DFT results

Compound, Symmetry, System, Theory, Remark, Maximum local spin moment [Bohr magnetons], experimental value
trigonal Mn2GeI6, P-31m, "2D sheet, 1 monolayer", HSE06, not the ground state, 4.540, -
BaVRuO6, P312, "(11-20) surface, 7.7 Å film", r2SCAN, not the ground state, 1.230, -
cubic CsB3H3, Fm-3m, "point defect Vac_H^0, 28-atom supercell", r2SCAN, doubtful, 0.377, -
tetragonal CrTi2ZrN4, P4/mmm, "point defect Vac_Zr^0, 32-atom supercell", HSE12s, -, 2.760, -
rhombohedral Ba3Ta2O8, R-3m, "point defect W_Ta, 1/4 substitution", r2SCAN, doubtful, 0.414, -
NiPbF6, R-3, "(10-10) surface, 4.5 Å film", HISS, -, 1.799, -
orthorhombic GeCu2O4, Fddd, -, r2SCAN, -, 0.687, "GeCu2O4 (I41/amd): ordered moment = 0.89 μB (for Cu, roughly, at 2 K, by neutron diffraction, on a powder)"
Tl2MnCl2Br4, I4/mmm, "(101) surface, 11.4 Å film", HISS, -, 3.551, -
LiCaCoH6, -, "thin film exposing the (110) face, around 9 angstroms thick, outermost hydrogen swapped out for chlorine", HSE06, doubtful, 0.765, -
monoclinic ZnN2H4Te, P2_1, "point defect Vac_H^0 (site 3 of 4), 32-atom supercell", r2SCAN, "doubtful: differences from other cells or methods may come from unequal k-meshes, smearings or other settings", 0.266, -
(001)-oriented monoclinic FeNb2O6 surface, C2/m, film thickness 17.9 Å, r2SCAN, -, 3.466, -
NaMnSi2O6, C2/c, "(110) surface, 12.6 Å film", PBEsol, -, 3.312, -
triclinic Sr2IrBiO6, P-1, -, HSE06, not the ground state, 1.039, -
InCrS3, -, 2D sheet, r2SCAN, -, 2.943, -
triclinic Mg2ZnCoF8, P-1, -, PBEsol, -, 2.622, -
monoclinic Li2MgRuO4, P2/m, -, r2SCAN, -, 1.262, -
trigonal Ba3CaFe2O9, P-3m1, -, PBEsol+U, -, 3.076, -
cubic MnZnFe4O8, F-43m, -, HSE12s, -, 4.147, -
monoclinic Cr2Cu2SbS6, C2/m, -, r2SCAN+rVV10, -, 2.744, -
rhombohedral BaSrOsRhO6, R3, -, LAK, -, 2.125, -
rhombohedral Al4B3P3As4, R3m, "point defect Vac_P^0 (site 1 of 3), 56-atom supercell", r2SCAN, -, 0.093, -
Ba2F2BrI, P4mm, "neutral H interstitial, 24-atom cell", HSE06, doubtful: two programs disagree under PBEsol, 0.679, -
tetragonal Cs2MoOF5, I4mm, -, r2SCAN+D3(BJ), -, 0.523, -
NiNbO4, I41md, -, HISS, -, 1.051, -
(110)-oriented tetragonal HfMoO4 surface, I4_1/amd, film thickness 7.0 Å, PBEsol, doubtful: two programs disagree under PBEsol, 1.276, -
monoclinic FrCuCl3, C2/c, -, r2SCAN+D3(BJ), -, 0.582, -
cubic Ba2PoMnO6, Fm-3m, -, TPSS, not the ground state, 2.781, -
CuTa2O6, Imm2, "(100) surface, 8.5 Å film", r2SCAN+D3(BJ)-ATM, -, 0.635, -
cubic BN, -, "point defect Pt_B, 1/27 substitution", HSE06, "doubtful: differences from other cells or methods may come from unequal k-meshes, smearings or other settings", 0.952, -
(11-20)-oriented trigonal InZnVF6 surface, P312, film thickness 5.3 Å, HISS, -, 1.588, -
(110)-oriented zircon-type TmVO4 surface, -, film thickness 5.0 Å, r2SCAN, -, 1.934, -
Cs3MnH5, I4/mcm, -, WC, -, 4.037, -